Calculated properties

formula	symmetry	system	method	remark	average volume per atom [Å³ per atom]	experimental value
NbSi3C4	P-4m2	-	GFN1-xTB (tight binding)	-	12.0	-
W5TiN6	P-31m	-	PET-OMat-S (machine-learned potential)	-	10.1	-
Ni3Mg2P	R-3m	+1% uniaxial strain along [0001]	MACE-MPA-0 (machine-learned potential)	-	12.9	-
tungsten carbide (WC)	P63mc	-	RPBE	-	12.8	WC (P-6m2): volume = 10.38 Å³/atom (300 K, diffraction)
GaIn2Sb3	C222	-	DFT (PBE)	-	34.3	-
Tb2FeAlO6	P21/c	-	PBE+U	-	11.1	-
V2TiWO8	Cmmm	-	PET-OMat-S (machine-learned potential)	-	11.1	-
In4AuCo	R-3m	+1.2% biaxial strain in the (10-10) plane	CHGNet 0.3.0 (machine-learned potential)	doubtful: it relaxed to a cell whose proportions differ from the given one's by over 8%	22.2	-
simple cubic antimony	-	-	CHGNet 0.3.0 (machine-learned potential)	-	30.2	volume = 31.55 Å³/atom (diffraction)
InBP2	P3m1	+2% uniaxial strain along [0001]	revPBE	-	19.0	-
Mo3WN4	P-6m2	-3% biaxial strain in the (0001) plane	DFT (PBE)	-	9.7	-
CrCS	Pmn21	+1.6% biaxial strain in the (001) plane	DFT (PBEsol)	-	11.0	-
Nb3HfO8	Immm	at 12 GPa	SevenNet-l3i5 (machine-learned potential)	-	11.9	-
SnInCu2Au2	I4mm	-	r2SCAN meta-GGA	-	17.9	-
SiGe2C	P-4m2	+0.5% uniaxial strain along [100]	optB88-vdW	-	17.2	-
NiZn	R-3m	-	DFT (PBEsol)	-	11.6	NiZn (Pm-3m): volume = 12.30 Å³/atom (diffraction)
WTiGe	P-62m	-0.5% biaxial strain in the (11-20) plane	DFT (PBEsol)	-	15.4	-
HfTi2MnO6	R3	-	DFT (PBEsol)	doubtful	11.0	-
NbTaAsP	Cm	-0.75% uniaxial strain along [010]	DFT (PBEsol)	-	16.3	-
thorium dioxide (ThO2)	P42/mnm	-	r2SCAN meta-GGA	-	17.3	ThO2 (Fm-3m): volume = 14.63 Å³/atom (diffraction)
In2Al2PBi3	Pmm2	-2.4% biaxial strain in the (010) plane	MACE-MPA-0 (machine-learned potential)	-	31.6	-
Nb3TaSe8	Cmmm	-	r2SCAN meta-GGA	-	23.4	-
Zn2TlAgH6	P4/mmm	at 5 GPa	PET-OMat-S (machine-learned potential)	-	10.1	-
SnSiGe2	P3m1	+0.8% biaxial strain in the (0001) plane	DFT-LDA	-	24.8	-